Simulation summary

PaPt₃ in #194 was studied in DFT-PBEsol, where its DOS near EF (about ±0.2 eV) equals 0.457 states/eV per atom, its shear modulus (VRH average) equals 66.27 GPa, its Young's modulus (Voigt–Reuss–Hill average) equals 181.4 GPa, its elastic tensor component C11 equals 375.9 GPa, its elastic tensor component C12 equals 193.8 GPa and its elastic tensor component C13 equals 159.8 GPa.
Within DFT-PBE, CuO in P42/mmc is found to have a lattice parameter a of 2.946 Å, a cell parameter along the c axis of 5.159 Å, a density of 5.900 g cm⁻³, an average nearest-neighbor distance of 1.958 Å and a closest atom–atom distance of 1.958 Å. Measurements on CuO (tenorite, C2/c) find a density of 6.4 g/cm³.
Within DFT-PBEsol, a (112̄0)-oriented surface of ordered ZnS₀.₇₅Se₀.₂₅ in #156 (thickness t = 9.6 Å) is found to have a CBM depth below vacuum of 3.64 eV.
Within DFT-PBEsol, In2AlP2Sb in Imm2 (remark: without LO-TO splitting) is found to have a top zone-centre optical mode of 367 1/cm.
Au3Cu in Pm-3m was studied in DFT (r2SCAN), where its lattice parameter a equals 4.014 Å. Experiment gives it a = 3.98 Å (cubic, ordered).
Within DFT-PBEsol, a (112̄0)-oriented surface of SrMg₂CO in #156 (thickness t = 3.7 Å) is found to have an IP of 3.01 eV.
Within MACE-MPA-0+D3(BJ) (machine-learned potential), an ultrathin sheet of ZnTiAs₂S₈ in #5 (layer count 1) is found to have a ΔHf of -0.37 eV per atom.
Within hybrid DFT (HSE06), MgCd2ZnO4 in P3m1 is found to have a computed largest eigenvalue gap in the neighborhood of the Fermi level of 1.504 eV and a computed energy gap between occupied and unoccupied states of 1.504 eV.
A neutral As-on-Ga antisite (AsGa) (site 3 of 3) in Ga₃AlAs₂Sb₂ in #25 (32-atom supercell, elemental reference states) was studied in PBEsol+D3 (remark: doubtful: it includes the strain energy of another functional's geometry), where its defect formation energy equals 1.39 eV.
Within DFT-PBE, Ru₂Ir in #71 is found to have a lattice parameter a of 2.705 Å, a b lattice parameter of 3.830 Å, a cell parameter along the c axis of 8.124 Å, a density of 15.56 g cm⁻³, an average nearest-neighbor distance of 2.698 Å and a closest atom–atom distance of 2.698 Å.
ordered La₂S₁.₅Se₁.₅ in #26 was studied in PET-OMAD-S+D3(BJ) (machine-learned potential), where its ΔHf equals -1.97 eV per atom.
KInSe₂ in #122 was studied in DFT-PBEsol, where its ΔHf equals -0.83 eV per atom.
Within DFT-PBEsol, a (101̄0)-oriented surface of wurtzite SnC in #186 (H-terminated 9.2 Å slab) is found to have an IP of 4.49 eV.
Hf₂TiVO₈ in #1 was studied in hybrid DFT (HSE06), where its computed energy gap between occupied and unoccupied states equals 2.733 eV and its highest spin magnetic moment among all atomic sites equals 0.748 Bohr magnetons.
Within DFT-PBE, a (010)-oriented surface of NbSn₂ in #70 (thickness t = 9.9 Å) is found to have a surface energy σ of 1.09 J/m2.
An ultrathin sheet of Sb₂Se₃ in #62 (2 ML) was studied in HSE03, where its CBM depth below vacuum equals 4.19 eV. When Sb2Se3 (Pnma) is measured, the electron affinity is 4.15 eV.
A neutral missing O atom (VO) (site 1 of 3) in Ta₂O₅ in #65 (28-atom supercell at -1% (001) epitaxial strain) was studied in DFT-PBEsol (remark: doubtful: the moment doesn't fit the electron count, so bands are partly filled on this k-mesh), where its total spin magnetic moment of the cell equals 1.186 Bohr magnetons and its highest spin magnetic moment among all atomic sites equals 0.255 Bohr magnetons.
Within DFT-PBEsol, a (112̄0)-oriented surface of wurtzite GaP in #186 (thickness t = 5.8 Å) is found to have a computed smallest direct gap of 1.461 eV. Measurements on GaP (P63mc) find a band gap of 2.19 eV (nanostructure, film, 10 K, photoluminescence excitation).
Within DFT-PBE, the (010) surface of TiCuAl4 in Amm2 (3.9 Å film) is found to have an average nearest-neighbor distance of 2.595 Å, a geometric slab thickness excluding atomic radii of 2.765 Å and a closest atom–atom distance of 2.545 Å.
Substitutional Bi on the Sb site (BiSb) in NiSb₂ in #58 (1 of 16 replaced) was studied in DFT-PBE, where its DOS near EF (about ±0.4 eV) equals 0.458 states/eV per atom.
Within DFT (r2SCAN), a sheet of YGaSe3 in P3m1 (2 layers) is found to have a computed energy band gap of 0.00 eV.
Within PET-MAD-S 1.6 (machine-learned potential), Td-WTe₂ (remark: doubtful: it includes the strain energy of another functional's geometry) is found to have a ΔHf of -0.09 eV per atom. In the lab, it shows a formation enthalpy of -38 kJ/mol, or -0.131 eV/atom (single crystal, 298.15 K, fluorine combustion calorimetry).
Within DFT-PBE, a neutral Ru vacancy in RuO2 in P42/mnm (24-atom cell) is found to have a DOS near EF (about ±0.4 eV) of 0.535 states/eV per atom.
A neutral Co-on-Ti antisite (CoTi) in Ti₃Co₃Ge₂Si in #143 (27-atom supercell, elemental reference states) was studied in MACE-MPA-0 (machine-learned potential), where its defect formation energy equals 1.64 eV.